Formula & Space group & Case & Method & Remark & Result & experimental value \\
\hline
high-temperature BaGeO$_3$ & - & (001) slab, 6.4 Å film & r2SCAN meta-GGA & - & nearest-neighbor distance averaged over all atoms 1.931 Å; distance between the top and bottom atomic planes of the slab 4.329 Å; minimum distance between any two atoms 1.711 Å & - \\
ordered Cd$_{0.5}$Zn$_{0.5}$S & No. 160 & - & DFT (PBEsol) & - & a-axis length 3.938 Å; c 39.22 Å & - \\
NbMoRu$_6$ & No. 123 & neutral molybdenum vacancy defect, under +2% of biaxial strain in the (001) plane, 32-atom cell, from the pure elements & PET-OMAD-S (machine-learned potential) & - & formation enthalpy 4.02 eV & - \\
CdZn$_2$O$_3$ & No. 186 & phosphorus incorporated on the oxygen sublattice (next to 3 Cd and 1 Zn), 1 in 18 & DFT (PBEsol) & - & calculated HOMO-LUMO gap 0.000 eV & - \\
ordered Hf$_{0.5}$Zr$_{0.5}$O$_2$ & No. 59 & neutral hafnium vacancy defect, 48-atom cell, from the pure elements & DFT (PBEsol) & - & formation enthalpy 17.21 eV & - \\
delafossite PtCoO$_2$ & - & (11$\bar{2}$0) slab, 4.2 Å film & DFT (PBEsol) & - & surface energy γ 1.96 J/m^2 & - \\
RuFe$_2$Ni & No. 123 & - & DFT (PBEsol) & - & heat of formation 0.16 eV/atom & - \\
InAl$_2$N$_3$ & No. 146 & - & r2SCAN meta-GGA & - & calculated band-gap energy 2.30 eV & - \\
SiSe2 & I-42d & - & DFT (PBEsol) & - & heat of formation -0.40 eV/atom & SiSe2 (Ibam): formation enthalpy -180 kJ/mol (298 K, thermochemical tables) \\
BaReO$_3$ & No. 221 & bismuth incorporated on the rhenium sublattice, 14.3% Bi & WC & - & near-Fermi-level density of states (DOS, window half-width ≈ 0.4 eV) 0.458 states/eV per atom & - \\
RuCoGa2 & P4/mmm & (110) surface, 4.1 Å film & DFT (PBE) & - & electronic density of states at the Fermi level N(E$_F$) 1.636 states/eV per atom & - \\
Fe$_4$Co & No. 139 & (001) slab, 14.3 Å film & AM05 & doubtful: it includes the strain energy of another functional's geometry & surface energy γ 3.28 J/m^2 & - \\
LiFeAs & No. 129 & (100) slab, 7.6 Å film & revPBE & doubtful: it includes the strain energy of another functional's geometry & surface energy γ 0.99 J/m^2 & - \\
Ge2Si3 & R3m & neutral Si vacancy (site 5 of 6), 40-atom cell & DFT (PBE) & - & mean radial displacement of the defect's first coordination shell (positive outward) -0.153 Å; maximum host-atom displacement Δr$_{max}$ 0.520 Å & - \\
CrF3 & R-3c & - & mBJ & - & maximum spin magnetic moment on a single atom 2.769 μB & ordered moment 3 μB (for Cr, 4.2 K) \\
tetragonal WSi$_2$ & No. 139 & - & r2SCAN meta-GGA & doubtful & near-Fermi-level density of states (DOS, window half-width ≈ 0.2 eV) 0.070 states/eV per atom & - \\